Calculated properties

1. W5Al (C2/m): HISS volume per atom 16 Å³ per atom
2. Bi4In8SeS3 (C222, orthorhombic): HISS volume per atom 26 Å³ per atom
3. InHg2CuSe4 (Cm, monoclinic): PBEsol volume per atom 26 Å³ per atom
4. SrTiO3 (R-3): HSE06 volume per atom 13 Å³ per atom [expt.: SrTiO3 (Pm-3m): volume = 11.85 Å³/atom (diffraction)]
5. Co6BPb2 (Fm-3m, cubic): PBEsol volume per atom 12 Å³ per atom
6. Sn2GaNiAg2La3 (Amm2, orthorhombic): PBEsol volume per atom 23 Å³ per atom
7. Li2ZnGeO4 (Pmn21): PBEsol volume per atom 11 Å³ per atom
8. Cu2SiSe3 (Cmc21): HSE06 volume per atom 21 Å³ per atom
9. V3Cr3W2 (R-3m): r²SCAN volume per atom 13 Å³ per atom
10. AlCuSeS (Cc, monoclinic): r²SCAN volume per atom 20 Å³ per atom
11. PdK2Te2 (Cmc21, orthorhombic): r2SCAN+SOC volume per atom 34 Å³ per atom
12. HfTa5Ir10 (P2/m): SevenNet-0 (machine-learned potential) volume per atom 16 Å³ per atom